DFT results

Crystal & Symmetry & System & Functional & Remark & Result & experiment \\
\hline
CaScPt$_{2}$Al & I-4m2, No. 119 & - & DFT (PBEsol) & - & density of states within about 0.2 eV of the Fermi level 0.543 states/eV per atom; shear modulus (Hill average) 26.70 GPa; Young's modulus (Hill average) 73.75 GPa; elastic constant C11 119.0 GPa; elastic constant C12 89.61 GPa; elastic constant C13 87.28 GPa & - \\
BaPdCl$_{4}$ & Pbcn, No. 60 & - & r2SCAN+D3(BJ) & - & volume 26.7 Å³ per atom & volume 27.02 Å³/atom (diffraction) \\
L12 AgCu3 & Pm-3m & (111) surface, 4.3 Å film & r2SCAN meta-GGA & - & surface energy 1.26 J/m² & - \\
ZnP$_{2}$ & Pna2$_{1}$, No. 33 & (100) facet, slab thickness = 18.4 Å & WC & - & electron affinity 3.56 eV & - \\
Pt$_{4}$Cu$_{3}$Al$_{3}$ & P3m1, No. 156 & (11-20) facet, slab thickness = 4.2 Å & r2SCAN meta-GGA & doubtful & density of states within about 0.2 eV of the Fermi level 0.372 states/eV per atom & - \\
YIrO4 & P21/c & (001) surface, 3.6 Å film & SCAN+rVV10 & - & electron affinity 4.43 eV & - \\
As$_{3}$Se$_{4}$ & C2/m, No. 12 & - & HSE06+D3(BJ) & - & density of states within about 0.4 eV of the Fermi level 0.149 states/eV per atom & - \\
SnSb$_{2}$Te$_{4}$ & R-3m, No. 166 & P atom occupying a Sn lattice site (P$_{\mathrm{Sn}}$), 1 in every 4 substituted & r2SCAN+rVV10 & - & lattice constant a 4.326 Å; lattice constant c 41.88 Å; mean distance from the doped site to its 6 nearest neighbours 3.080 Å; change in volume per atom -0.786 % & - \\
Ti$_{2}$CAs & P6$_{3}$/mmc, No. 194 & Al atom occupying an As lattice site (Al$_{\mathrm{As}}$), 5.56% Al-doped & r2SCAN meta-GGA & - & lattice constant a 3.185 Å; lattice constant c 12.08 Å; mean distance from the doped site to its 6 nearest neighbours 2.707 Å; change in volume per atom 0.072 % & - \\
PtGeTe & Pca2$_{1}$, No. 29 & neutral Te antisite on the Ge site (Te$_{\mathrm{Ge}}$), calculated in a cell of 24 atoms & r2SCAN+SOC & - & calculated gap between filled and empty levels 0.000 eV & - \\
NiCu$_{4}$Al$_{2}$ & Cm, No. 8 & - & SevenNet-0 (machine-learned potential) & - & bulk modulus 130 GPa & - \\
Y$_{3}$GeTe$_{2}$ & P-3m1, No. 164 & neutral H in an interstitial position (H$_{\mathrm{i}}$), pure-element reservoirs, 24-atom supercell & vdW-DF3-opt2 & doubtful: it includes the strain energy of another functional's geometry & formation energy 0.01 eV & - \\
LaNiCuAl2 & P4/nmm & (100) surface, 6.3 Å film & optB86b-vdW & - & density of states within about 0.2 eV of the Fermi level 0.858 states/eV per atom & - \\
Ti4C3O & Cmmm & neutral O vacancy, 32-atom cell, from the pure elements & SevenNet-l3i5 (machine-learned potential) & - & formation energy 4.47 eV & - \\
KClF$_{6}$ & R-3, No. 148 & (11-20) facet, slab thickness = 11.2 Å & DFT (PBEsol) & - & surface energy 0.04 J/m² & - \\
FeB4 & Pnnm & Ni substituting for Fe, 1 in 8 & DFT (PBEsol) & - & density of states within about 0.4 eV of the Fermi level 0.353 states/eV per atom & - \\
HfTa$_{3}$C$_{2}$As$_{2}$ & P3m1, No. 156 & (11-20) facet, slab thickness = 6.6 Å & r2SCAN meta-GGA & - & surface energy 2.42 J/m² & - \\
Ti$_{3}$Se$_{4}$ & P6$_{3}$/m, No. 176 & Ga atom occupying a Ti lattice site (Ga$_{\mathrm{Ti}}$), 8.33% Ga-doped & WC & - & density of states within about 0.4 eV of the Fermi level 0.697 states/eV per atom & - \\
L12 Pt$_{3}$Ag & Pm-3m, No. 221 & Li atom occupying a Pt lattice site (Li$_{\mathrm{Pt}}$), 8.33% Li-doped & r2SCAN meta-GGA & - & density of states within about 0.4 eV of the Fermi level 0.786 states/eV per atom & - \\
Cr2Pt6B & - & (111) film, about 14 Å thick (on the ordered crystal's own axes), with V for the outermost Cr & HSE12 & - & calculated band gap 0.00 eV & - \\
In$_{2}$SeS & P6$_{3}$mc, No. 186 & nanosheet, 4-layer slab & DFT-LDA & - & hole mass (harmonic mean over directions) 2.867 m_e & - \\
MgZr$_{3}$O & Pm-3m, No. 221 & neutral Mg-site vacancy (V$_{\mathrm{Mg}}$), pure-element reservoirs, 35-atom supercell & DFT (PBEsol) & - & formation energy 2.48 eV & - \\
WMo$_{2}$Ru$_{5}$ & Fmm2, No. 42 & neutral W-site vacancy (V$_{\mathrm{W}}$), calculated in a cell of 32 atoms & r2SCAN+SOC & - & density of states within about 0.4 eV of the Fermi level 0.891 states/eV per atom & - \\
SrCuO$_{2}$ & Cmcm, No. 63 & Br atom occupying an O lattice site (Br$_{\mathrm{O}}$) (3-fold site), 1 in every 16 substituted & WC & - & density of states within about 0.4 eV of the Fermi level 0.195 states/eV per atom & - \\
BaO8Se2Sr & No. 148 & - & DD-RSH-CAM & - & calculated widest gap near the Fermi level 8.840 eV; calculated gap between filled and empty levels 8.840 eV & - \\
K3Ag2F7 & Ccce & neutral K vacancy (9-fold site), 24-atom cell & r2SCAN meta-GGA & - & density of states within about 0.4 eV of the Fermi level 0.228 states/eV per atom & - \\
TaPtS$_{2}$Se$_{2}$ & P3m1, No. 156 & Fe atom occupying a Ta lattice site (Fe$_{\mathrm{Ta}}$), 1 in every 4 substituted & r2SCAN meta-GGA & - & density of states within about 0.4 eV of the Fermi level 0.182 states/eV per atom & - \\
FeIn$_{3}$ & P4$_{2}$/mnm, No. 136 & - & r2SCAN meta-GGA & - & formation energy 0.14 eV per atom & - \\
CaPd$_{4}$In$_{2}$ & - & slab cut parallel to the (100) plane, thickness ≈ 12 Å, indices referred to the ordered cell & r2SCAN meta-GGA & - & work function 3.51 eV & - \\
Sr$_{3}$HfV$_{2}$O$_{9}$ & P-3m1, No. 164 & Cr atom occupying a vanadium lattice site (Cr$_{\mathrm{V}}$), 1 in every 4 substituted & BLYP & - & density of states within about 0.4 eV of the Fermi level 0.230 states/eV per atom; spin polarisation near the Fermi level 30.04 %; net spin moment of the cell 4.737 μB; largest spin moment on one atom 2.446 μB & - \\
InGa2P2Sb & Cm & (010) surface, 6.2 Å film & HSE06 hybrid DFT & - & mean distance to the nearest neighbour 2.429 Å; distance between the film's outermost nuclei 4.818 Å; shortest distance between two atoms 2.320 Å & - \\
RbHgGaF6 & P312 & neutral F interstitial, 27-atom cell & DFT (PBEsol) & - & calculated widest gap near the Fermi level 3.244 eV; calculated gap between filled and empty levels 0.000 eV & - \\